Calculations on CdCo2SiO6 (P-3m1) with PBEsol yield a volume of 9.9 Å^3/atom.
Calculations on Mg₃Cd₂Se₃Te₂ (R3m) with MACE-MPA-0 (machine-learned potential) yield a volume of 31.1 Å^3/atom.
Calculations on Sn₃Si₅ (Cm) with PBEsol yield a volume of 24.9 Å^3/atom.
With PBE+D3(BJ), we obtain for W₃NbS₈ (P6̄m2) (pressure: 0.5 GPa) a volume of 17.5 Å^3/atom.
With PET-OMat-S (machine-learned potential), we obtain for MnMgF₄ (Cmmm) a volume of 12.6 Å^3/atom.
Calculations on Ni₆PtFe (P4/mmm) with PBEsol yield a volume of 11.1 Å^3/atom.
Calculations on In₄Se₃S (P3m1) with PBE+D3 yield a volume of 29.3 Å^3/atom.
With PW91, we obtain for B2 MgAg (Pm-3m) a volume of 18.5 Å^3/atom. Measurements on MgAg (Pm-3m) find a volume of 17.64 Å³/atom (diffraction).
With r2SCAN, we obtain for cubic perovskite MoBaO₃ (pressure: 5 GPa) a volume of 12.9 Å^3/atom.
With LDA, we obtain for h-BN (P6₃/mmc) (pressure: 1.5 GPa) a volume of 8.4 Å^3/atom. In the lab, BN (P63/mmc) at ambient pressure shows a volume of 9.04 Å³/atom (diffraction).
With PBEsol, we obtain for TiGeO₄ (P4̄2₁m) a volume of 10.0 Å^3/atom.
With PBE+D3, we obtain for AlGaAsSb (R3m) a volume of 26.6 Å^3/atom.
Calculations on V₂MgCdO₇ (C2) with PBEsol yield a volume of 13.1 Å^3/atom.
With PBE, we obtain for Al₂YInN₄ (Pm) a volume of 13.5 Å^3/atom.
Calculations on rock-salt RbBr (Fm-3m) with PET-OMAD-S (machine-learned potential) yield a volume of 40.1 Å^3/atom. In the lab, it shows a volume of 40.65 Å³/atom (diffraction).
With PET-MAD-S 1.6 (machine-learned potential), we obtain for AlCu (P-6m2) a volume of 13.3 Å^3/atom. Experiment gives AlCu (C2/m) a volume of 14.03 Å³/atom (diffraction).
With PBEsol, we obtain for PNbO₄ (Cmmm) a volume of 9.4 Å^3/atom.
Calculations on Cr₂WTaP₄ (Amm2) with SCAN yield a volume of 13.5 Å^3/atom.
Calculations on TaNbSi₂ (Pmm2) (pressure: 2.5 GPa) with r2SCAN yield a volume of 15.4 Å^3/atom.
Calculations on Al with r2SCAN yield a volume of 15.9 Å^3/atom. As measured, it has a volume of 16.41 Å³/atom (diffraction).
Calculations on NbLuO₄ (Cmmm) with MACE-MPA-0 (machine-learned potential) yield a volume of 13.1 Å^3/atom.
Calculations on CdI2-type PtSe₂ (under biaxial strain of -2% in the (0001) plane) with rev-vdW-DF2 yield a volume of 20.9 Å^3/atom. Experiment gives unstrained PtSe2 (P-3m1) a volume of 20.18 Å³/atom (diffraction).
With CHGNet 0.3.0 (machine-learned potential), we obtain for Na₃N (P6₃/mmc) a volume of 16.9 Å^3/atom. Measurements on Na3N (Pm-3m) find a volume of 26.37 Å³/atom (293 K, diffraction).
With PBE+D3(BJ), we obtain for VPtS4 (P2/m) a volume of 17.4 Å^3/atom.
Calculations on Hg₈S₂Se₃Te₃ (Pm) with PBE yield a volume of 32.1 Å^3/atom.
Calculations on LiMnAs (P4/nmm) (+1% uniaxial strain along [110]) with PET-OMat-S (machine-learned potential) yield a volume of 15.0 Å^3/atom.
Calculations on YMgKN₂ (P4̄m2) (pressure: 1 GPa) with PBEsol yield a volume of 20.7 Å^3/atom.
Calculations on MoWO6 (P4mm) (+1.2% biaxial strain in the (110) plane) with PBEsol yield a volume of 14.2 Å^3/atom.
With PET-MAD-S 1.6 (machine-learned potential), we obtain for L10 GaTi (under biaxial strain of -2.4% in the (001) plane) a volume of 15.0 Å^3/atom.
Calculations on Fe₂Y (P6₃/mmc) (under biaxial strain of +0.75% in the (0001) plane) with SevenNet-l3i5 (machine-learned potential) yield a volume of 16.4 Å^3/atom.
Calculations on TiTaSi₄ (F222) with PBE yield a volume of 14.4 Å^3/atom.
With r2SCAN, we obtain for TaBiBa₂O₆ (P2₁/c) a volume of 15.7 Å^3/atom.